crystal, symmetry, case, theory, remark, result, experiment
Ge₂SiC, #115, "Al replacing Ge (Al(Ge)), 1 in 16", DFT-PBEsol, -, ΔE_sub -0.45 eV, -
tantalum niobium carbide TaNbC₂, #187, "(11-20) slab, 4.5 Å film", RPBE, doubtful: it includes the strain energy of another functional's geometry, surface energy 2.52 J/m², -
Sn₂TeSe₃, #12, -, PBE+D3(BJ), -, average volume per atom 26.9 Å³ per atom, -
In2Ga2AlAs5, R3m, "neutral As-on-Ga antisite (site 2 of 2), 40-atom cell, from the pure elements", DFT-PBEsol, doubtful, E_f 1.71 eV, -
indium gallium aluminum arsenide In₂Ga₃Al₂As₇, #1, "neutral In-on-Al antisite defect (In(Al)) (site 2 of 2), 28-atom cell, from the pure elements", DFT-PBEsol, -, E_f 0.50 eV, -
cadmium aluminum gallium sulfide Cd₂AlGa₃S₈, #5, -, DFT (r2SCAN), -, calculated VBM–CBM gap 2.86 eV, -
scandium indium nitride Sc₄In₃N₇, #12, "neutral In-site vacancy (V(In)) (site 2 of 2), 42-atom cell", DFT (r2SCAN), "doubtful: the moment doesn't fit the electron count, so bands are partly filled on this k-mesh", total spin magnetic moment of the cell 2.374 μB; maximum atom-resolved spin moment 0.281 μB, -
(11-20) CuPt-ordered InGaSb₂ surface, -, 4.4 Å film, DFT (LDA), -, mean NN distance 2.633 angstrom; vertical distance between the film's topmost and bottommost nuclei 3.010 angstrom; minimum atomic pair distance r_min 2.581 angstrom, -
calcium zinc copper oxide Ca₃ZnCu₂O₆, #10, "N replacing O (N(O)) (site 3 of 4), 4.17% N", DFT (r2SCAN), -, average DOS within approximately ±0.4 eV of the Fermi level 0.198 states/eV per atom, -
zirconium platinum silicide ZrPtSi, #216, "(110) slab, 10.7 Å film", DFT (LDA), -, electron affinity χ 4.01 eV, -
intermetallic LaCu₂, #191, -, DFT-PBEsol, -, unit cell dimension a 4.287 angstrom; cell parameter along the c axis 3.749 angstrom; density 7.401 g cm⁻³; mean NN distance 2.685 angstrom; minimum atomic pair distance r_min 2.475 angstrom, "a = 4.346, c = 3.82 Å (300 K, powder X-ray diffraction)"
SiGe2N4, P21/m, "(010) surface, 4.5 Å film", PBE0@PBE, -, valence band maximum below the vacuum level 7.21 eV, -
indium gallium sulfide InGaS₂, #160, "sheet, 2 layers", r2SCAN+D3(BJ), doubtful, electron affinity χ 4.16 eV, -
lithium gallium aluminum oxide Li₃Ga₂AlO₆, #12, "(100) slab, 12.9 Å film", DFT-PBE, -, valence band maximum below the vacuum level 5.25 eV, -
rock-salt HfN, Fm-3m, "(001) surface, 13.5 Å film", DFT (r2SCAN), -, average DOS within approximately ±0.2 eV of the Fermi level 0.266 states/eV per atom, -
cubic diamond (C), -, "substitutional P dopant (P(C)), 1 in 54", MACE-MPA-0 (machine-learned potential), -, ΔE_sub 3.83 eV, -
Na3Ag2F5, Immm, -, SevenNet-0 (machine-learned potential), -, formation enthalpy -2.00 eV atom⁻¹, -
Na2Au, I4/mcm, -, vdW-DF-cx, -, average DOS within approximately ±0.2 eV of the Fermi level 0.283 states/eV per atom, -
hcp Au, #194, "substitutional Pd dopant (Pd(Au)), 1 in 36", DFT-PBEsol, -, average DOS within approximately ±0.4 eV of the Fermi level 0.321 states/eV per atom, -
iron nickel boride FeNiB₂, #31, "(010) slab, 5.1 Å film", DFT-PBE, -, work function Φ 4.13 eV, -
ZnSiN2, R3m, -, MACE-MPA-0 (machine-learned potential), -, bulk modulus B 163 GPa, -
(10-10) intermetallic Mn₃Ir surface, #194, 8.9 Å film, MACE-MPA-0 (machine-learned potential), -, surface energy 2.56 J/m², -
hafnium tin oxide HfSnO₄, -, "(010) film, about 7 Å thick ({100} on the underlying tetragonal axes), with Se for the outermost O", DFT-PBEsol, -, mean NN distance 2.144 angstrom; thickness between the outermost atoms 8.561 angstrom; separation between a replacement atom and the closest atom in the rest of the thin film 2.486 angstrom, -
tungsten molybdenum telluride WMoTe₄, #59, -, rev-vdW-DF2, -, calculated VBM–CBM gap 0.76 eV, -